First-principles data

Ta$_2$VC$_2$ in R$\bar{3}$m by DFT (PBE) → E$_f$ -0.5 eV per atom
Cs3MnBr5 in I4/mcm by r2SCAN+rVV10 (remark: the magnetic order is undecided) → largest local moment 4.32 Bohr magnetons, magnetisation μ$_{0M}$ 0.00 T, E(lowest non-FM order) − E(FM) 0.0 meV per magnetic atom
CaFeO$_2$ in I4$_1$/amd by r2SCAN+U → cell volume per atom 12 Å³/atom; vs observed: CaFeO2 (P4/mmm): volume = 12.69 Å³/atom (diffraction)
TiBeB in Cmcm by DFT (PBE) → mass density 3.61 g cm⁻³, cohesive energy 5.50 eV per atom, DOS at the Fermi level 0.53 per eV per atom
K$_2$NiBr$_6$ in Fm$\bar{3}$m by HSE06 hybrid DFT → calculated E$_g$ 0.7 eV
Cs$_3$CuCoO$_5$ in P$\bar{1}$ by r2SCAN meta-GGA → total magnetic moment per atom 0.5 μB/atom
Mn$_2$Ni$_3$Pt$_3$ in R$\bar{3}$m by DFT (PBE) → cell volume per atom 13 Å³/atom
Rb2PtBr6 in P-3m1 by HSE06 hybrid DFT → calculated E$_g$ 2.3 eV
Cs$_2$CrCl$_4$ in Cmce by r2SCAN+U → cell volume per atom 32 Å³/atom
DyAsTe in Pnma by HSE06 hybrid DFT (remark: 4f levels left out) → calculated E$_g$ 0.5 eV
Na$_3$Li$_2$PdBi$_2$ in P$\bar{4}$m2 by r2SCAN meta-GGA → mass density 5.90 g cm⁻³, energy relative to competing phases 100 meV per atom, cohesive energy 2.31 eV per atom, DOS at the Fermi level 0.40 per eV per atom
CsCoFeO4 in P312 by r2SCAN meta-GGA → mass density 4.09 g cm⁻³, cohesive energy 4.60 eV per atom
Mn6SiBC2 in Pmma by r2SCAN meta-GGA → mass density 6.35 g cm⁻³, energy relative to competing phases 52 meV per atom, cohesive energy 4.73 eV per atom, DOS at the Fermi level 0.34 per eV per atom
NiFe$_3$O$_6$ in Cm by r2SCAN+U → total magnetic moment per atom 0.2 μB/atom
AgBiSeBr2 in Cmcm by HSE06+D3 → E$_f$ -0.5 eV per atom
KAl2F7 in P4/mbm by r2SCAN meta-GGA → mass density 3.05 g cm⁻³, energy relative to competing phases 5 meV per atom, cohesive energy 5.15 eV per atom
BaCoNi$_4$As$_3$ in Cmcm by r2SCAN meta-GGA → largest local moment 1.33 Bohr magnetons, magnetisation μ$_{0M}$ 0.00 T, absolute spin polarisation at the Fermi level 0.0 %, E(lowest non-FM order) − E(FM) -3 meV per magnetic atom
K2CdGeO4 in I-4 by r2SCAN meta-GGA → E$_f$ -1.8 eV per atom
IrAsTe in Pca2$_1$ by r2SCAN+rVV10 → cell volume per atom 20 Å³/atom
Co(OH)$_3$ in Cm by r2SCAN+U+rVV10 → cell volume per atom 7 Å³/atom
PdHf2Te2 in I4/mmm by r2SCAN+rVV10 (remark: the magnetic order is undecided) → largest local moment 0.24 Bohr magnetons, magnetisation μ$_{0M}$ 0.00 T, absolute spin polarisation at the Fermi level 0.0 %, E(lowest non-FM order) − E(FM) -2.6 meV per magnetic atom
Tl$_2$NiCoCl$_6$ in P4/mmm, transition: Néel by r2SCAN+U fit to orders, Monte Carlo → Néel point from a spin-model fit to magnetic orders 261 K
LaMnSb$_2$ in P4/nmm by r2SCAN+rVV10 → mass density 6.89 g cm⁻³, energy relative to competing phases 16 meV per atom, cohesive energy 4.18 eV per atom, DOS at the Fermi level 0.24 per eV per atom
Re2RuB2 in P63/mmc by r2SCAN meta-GGA → bulk modulus 354 GPa
Mg$_3$WN$_4$ in I$\bar{4}$2m by r2SCAN meta-GGA → calculated E$_g$ 3.4 eV
CsTaAs$_2$ in I$\bar{4}$2d by r2SCAN+rVV10 → total magnetic moment per atom 0.0 μB/atom
intermetallic LiPdHg2Bi2 in F222, orthorhombic by DFT (PBE) → E$_f$ -0.2 eV per atom
RbSnBr$_2$F in Cm by HSE06 hybrid DFT → E$_f$ -1.7 eV per atom
Li4Sr3Ge2N6 in C2/m by DFT (PBE) → E$_f$ -0.6 eV per atom
Hg$_4$Bi$_5$ in R$\bar{3}$m by r2SCAN meta-GGA → total magnetic moment per atom 0.0 μB/atom
La$_3$Si$_2$ in P4/mbm by r2SCAN meta-GGA → calculated E$_g$ 0.0 eV
KGd$_2$Cl$_4$F$_3$ in Cmmm by r2SCAN meta-GGA → mass density 3.81 g cm⁻³, energy relative to competing phases 55 meV per atom, cohesive energy 4.90 eV per atom